{"compound": "yttrium nickel germanide YNiGe3", "space_group": "Cmmm", "method": "revPBE", "lattice constant a [angstrom]": 4.144, "unit-cell parameter b [angstrom]": 21.809, "cell parameter along the c axis [angstrom]": 4.127, "experimental value": "a = 4.054, b = 21.52, c = 4.062 Å (orthorhombic SmNiGe3-type, 300 K, Cmmm setting, powder x-ray diffraction with Si reference, on the paper's own axes)"}
{"compound": "B20 RuGe", "space_group": "P213", "method": "MS2", "lattice constant a [angstrom]": 4.820, "experimental value": "a = 4.846 Å (FeSi type, x-ray diffraction)"}
{"compound": "karrooite (magnesium dititanate)", "method": "revPBE", "lattice constant a [angstrom]": 3.766, "unit-cell parameter b [angstrom]": 9.881, "cell parameter along the c axis [angstrom]": 10.208, "experimental value": "a = 3.745, b = 9.749, c = 9.991 Å (powder XRD, on the paper's own axes)"}
{"compound": "CsCl-type nickel monoaluminide", "method": "revPBE+D3", "lattice constant a [angstrom]": 2.841, "experimental value": "a = 2.88 Å"}
{"compound": "In2Li2SiSe6", "space_group": "Cc", "method": "r2SCAN", "lattice constant a [angstrom]": 12.756, "unit-cell parameter b [angstrom]": 7.451, "crystallographic angle β [degrees]": 109.71, "experimental value": "a = 12.621, b = 7.379, c = 12.58 Å (single crystal, 296 K, single-crystal diffraction, on the paper's own axes)"}
{"compound": "In2Te3", "space_group": "Imm2", "method": "r2SCAN+D4", "lattice constant a [angstrom]": 4.392, "unit-cell parameter b [angstrom]": 13.231, "cell parameter along the c axis [angstrom]": 6.283}
{"compound": "CrB-type NiPr", "method": "r2SCAN+D4", "lattice constant a [angstrom]": 3.837, "unit-cell parameter b [angstrom]": 10.625, "cell parameter along the c axis [angstrom]": 4.321, "experimental value": "a = 3.831, b = 10.543, c = 4.369 Å (diffraction, on the paper's own axes)"}
{"compound": "Heusler AlTiCo2", "space_group": "Fm-3m", "method": "B3LYP", "lattice constant a [angstrom]": 5.903, "experimental value": "a = 5.847 Å"}
{"compound": "Sn2Na3ClF6", "space_group": "R-3c", "method": "r2SCAN+D4", "lattice constant a [angstrom]": 5.701, "cell parameter along the c axis [angstrom]": 42.626, "experimental value": "a = 5.741, c = 43.503 Å (296 K, X-ray diffraction)"}
{"compound": "manganosite (manganese(II) oxide)", "method": "r2SCAN0", "lattice constant a [angstrom]": 4.414, "experimental value": "a = 4.445 Å (rock salt, 299 K, X-ray diffraction)"}
{"compound": "thiospinel V2CuS4", "method": "MS2", "lattice constant a [angstrom]": 9.878, "experimental value": "a = 9.824 Å (spinel)"}
{"compound": "α-bismuth telluride", "method": "HSE06+D3", "lattice constant a [angstrom]": 4.316, "cell parameter along the c axis [angstrom]": 30.119, "experimental value": "a = 4.384, c = 30.45 Å (rhombohedral, X-ray powder diffraction)"}